Calculated properties

compound  space group  case  functional  result  lab value
wurtzite AlAs  -  -  MACE-MPA-0 (machine-learned potential)  C44 29.13 GPa; Hill-averaged Poisson ratio 0.323; empirically estimated Vickers hardness 5.206 GPa; aggregate compressional wave velocity VP 6.047 km/s; polycrystalline transverse sound velocity 3.095 km/s; Debye characteristic temperature from elastic data 360.3 K  AlAs (F-43m): longitudinal speed of sound 5.7 km/s (approximate, derived from GaAs/AlAs superlattice line frequencies with elastic model, along growth axis, Raman folded acoustic phonons); AlAs (cubic, F-43m): Debye temperature 417 K (300 K); AlAs (zincblende, F-43m): Poisson's ratio 0.3, Vickers hardness 5 GPa
Ti2TaMoSi4  Pmm2  +1.5% biaxial strain in the (001) plane  GGA-PBEsol  volume per atom 15 A^3/atom  -
MgCo2O4  Pmmn  -3.6% biaxial strain in the (100) plane  r2SCAN+rVV10  calculated band gap 1.4 eV  -
Sb4As3I3  C2/m  -1% biaxial strain in the (001) plane  LDA  volume per atom 29 A^3/atom  -
MgGeN2  R3m  -0.8% biaxial strain in the (0001) plane  PBE0@PBE  calculated band gap 2.2 eV  MgGeN2 (Pna21): band gap 4.28 eV (film, optical transmittance)
NaLaTi2O6  Pmm2  at 7.5 GPa  LDA  longest O bond length in the first coordination shell 1.988 Å; relative change in volume ΔV/V0 -3.340 %  -
YInAl2N4  Pmmm  -  GGA-PBEsol  longest Al bond length in the first coordination shell 2.264 Å  -
WGeSi  Cmmm  -1.2% biaxial strain in the (001) plane  GGA-PBE  a 4.598 Å; lattice constant b 7.978 Å; unit-cell parameter c 4.668 Å; mass density 11.04 g/cm3; average nearest-neighbor distance ⟨dNN⟩ 2.628 Å; d_min(Si–first shell) 2.583 Å  -
CuAu-I Ga0.5Al0.5As  -  -  PW91  volume per atom 24 A^3/atom  -
Mg10AlAs  Amm2  +1.2% uniaxial strain along [010]  GGA-PBEsol  volume per atom 21 A^3/atom  -
Co3NiSi4  R3  +3% biaxial strain in the (0001) plane  GFN1-xTB (tight binding)  strain-induced change in total energy 14.48 meV atom⁻¹; mean in-plane stress σ∥ (positive = tensile) 6.159 GPa  -
VPt2Si3  Pmc21  +2% biaxial strain in the (001) plane  MACE-MPA-0 (machine-learned potential)  strain-induced change in total energy 10.38 meV atom⁻¹; mean in-plane stress σ∥ (positive = tensile) 5.513 GPa  -
Sn2GeSeTe2  P3m1  -  GGA-PBE  volume per atom 30 A^3/atom  -
TiSnSe4  -  sheet, +0.8% biaxial strain in its plane  GGA-PBEsol  electronic density of states near the Fermi level (within about 0.2 eV) 0.206 states/eV per atom; strain-induced change in total energy 0.862 meV atom⁻¹; mean in-plane stress (σxx + σyy)/2 (negative in compression) 0.608 N/m  -
GeBi2Sb2Te7  P3m1  +1.5% biaxial strain in the (0001) plane  GLLB-SC  conduction-band effective mass 0.13 m0  -
ordered In1.5Al0.5O3  R3  -  MACE-MPA-0 (machine-learned potential)  volume per atom 12 A^3/atom  -